Computed values

YAgW2O8 in C2/m, neutral W vacancy (V_W) (6-fold site), 24-atom supercell by r2SCAN (remark: doubtful) => calculated widest gap near the Fermi level 1.606 eV
MgNiIn(010) in Pnma, film thickness 6.4 Å by HSE03 => work function 3.85 eV
double perovskite lanthanum zinc titanate, Hf incorporated on the La sublattice (Hf_La), 1 out of 8 by HSEsol => calculated widest gap near the Fermi level 3.006 eV, calculated gap between filled and empty levels 1.647 eV, net spin moment of the cell 1 μB, largest spin moment on one atom 0.681 μB [experiment: undoped La2ZnTiO6 (P21/c): band gap = 3.9 eV (powder, diffuse reflectance)]
Y4PdNi in C2/c, (001) surface, 5.1 Å film by AM05 (remark: doubtful: it includes the strain energy of another functional's geometry) => surface energy 1.14 J/m²
LiBeAs in P6_3mc, neutral Be antisite on the Li site (Be_Li), 72-atom simulation cell, with respect to the elemental phases by HSE06 (remark: doubtful: it includes the strain energy of another functional's geometry) => defect formation energy 3.17 eV
CaOCl, neutral O vacancy (V_O) in a sheet, 24-atom simulation cell, with respect to the elemental phases by HSE06 => defect formation energy 0.71 eV
Ti4Mo3 in C2/m, (100) surface, 9.5 Å film by HSEsol => calculated band gap 0.00 eV
Mo3VS4Te4 in Imm2, neutral Te vacancy (next to 1 Mo and 2 V), 24-atom cell by LDA (remark: doubtful: the smearing may have much effect on the result) => net spin moment of the cell 0.001 μB, largest spin moment on one atom 0.001 μB
Mg3PdGa in Pmmn by BEEF-vdW (remark: doubtful: it relaxed to a cell whose proportions differ from the given one's by over 8%) => energy of formation -0.36 eV per atom
RuCoNi3Ag3 in P1 by r2SCAN (remark: doubtful) => volume 13.6 Å³ per atom
Sc2Pt4AlGe in Amm2, (010) surface, 5.3 Å film by r2SCAN => surface energy 1.78 J/m²
La4N2SSe2 in C2/m, (010) surface, 6.0 Å film by PBEsol => work function 3.21 eV
Mn2TiCrTe6 in R3, Bi substituting for Mn (next to 6 Te and 1 Ti), 1 in 8 by r2SCAN => density of states within about 0.4 eV of the Fermi level 0.472 states/eV per atom, spin polarisation near the Fermi level 5.72 %, net spin moment of the cell 7.582 μB, largest spin moment on one atom 4.288 μB
Zr5TiZn4(110) in P4/mmm, film thickness 6.9 Å by optB88-vdW => density of states within about 0.2 eV of the Fermi level 1.187 states/eV per atom
BaO6Br2(010) in C2/c, film thickness 8.1 Å by r2SCAN => electron affinity 2.68 eV
Sc2AlNbO7 in Cm, (010) surface, 8.9 Å film by HSEsol => calculated band gap 5.44 eV